Calculated properties

Within SCAN+rVV10, Ba3Cd2Sb4 [C2/m] is found to have a volume per atom of 34.6 Å3/atom. In experiments on it, the volume is 34.31 Å³/atom (120 K, diffraction).
Be4CdS2Se3 [Imm2] was studied in r²SCAN, where its volume per atom equals 18.0 Å3/atom.
Within PET-OMAD-S (machine-learned potential), sodium yttrium sulfide (NaYS2) [P-3m1] is found to have a volume per atom of 22.6 Å3/atom. Experiment gives NaYS2 (R-3m) a volume of 22.49 Å³/atom (302 K, diffraction).
HfZn3Zr2 [P4/mmm] was studied in SOGGA, where its volume per atom equals 17.5 Å3/atom.
CdS3Zn2 [P3m1] (at a pressure of 1.5 GPa) was studied in HSE06, where its volume per atom equals 21.3 Å3/atom.
Within PET-OMAD-S (machine-learned potential), ScAgZnAl [F-43m] is found to have a volume per atom of 16.5 Å3/atom.
Ag2AsS4Zn [I-42m] was studied in PBEsol, where its volume per atom equals 21.5 Å3/atom.
Within r²SCAN, Ba2Ag2S2Se [C2/m] (+1.5% biaxial strain in the (001) plane) is found to have a volume per atom of 29.1 Å3/atom.
Within HSE06, CuHfSn [P63mc] ([1-100] axis strained uniaxially by -2%) is found to have a volume per atom of 18.3 Å3/atom.
Within PBEsol, GaIrSrTi [F-43m] is found to have a volume per atom of 17.6 Å3/atom.
Within r²SCAN+rVV10, Al2AsB2P3 [P3m1] is found to have a volume per atom of 16.5 Å3/atom.
Within MACE-MPA-0 (machine-learned potential), CaCo2GeP [I4mm] is found to have a volume per atom of 15.4 Å3/atom.
ordered Hf0.5Zr0.5Mo [P4/mmm] was studied in HISS+SOC, where its volume per atom equals 18.3 Å3/atom.
Within MACE-MPA-0 (machine-learned potential), Mg2HfZr7Zn2 [I4mm] (+1% uniaxial strain along [001]) is found to have a volume per atom of 21.6 Å3/atom.
Ba2Sr2Zn [P4/mmm] was studied in LDA, where its volume per atom equals 47.3 Å3/atom.
ordered Sr0.5Ca0.5Te3 [P-4] was studied in r²SCAN, where its volume per atom equals 32.6 Å3/atom.
Within HSE06, AgAuSc [I4mm] ([110] axis strained uniaxially by +2%) is found to have a volume per atom of 18.8 Å3/atom.
Within r²SCAN, AgCu2 [P63/mmc] is found to have a volume per atom of 13.6 Å3/atom.
Within SevenNet-0+D3(BJ) (machine-learned potential), HfHgI6 [R-3] is found to have a volume per atom of 36.8 Å3/atom.
AlGaTiV [Pmmm] was studied in TPSS, where its volume per atom equals 14.6 Å3/atom.
Sc2Co2Al [Immm] was studied in r²SCAN, where its volume per atom equals 15.7 Å3/atom.
Cu2HgS2SeSiTe [Cm] ([100] axis strained uniaxially by -0.5%) was studied in r²SCAN, where its volume per atom equals 22.1 Å3/atom.
Ag3InSr2 [Cm] (at a pressure of 2 GPa) was studied in HSE06, where its volume per atom equals 26.2 Å3/atom.
Within r²SCAN+rVV10, Ga3AlPAs3 [R3m] is found to have a volume per atom of 21.9 Å3/atom.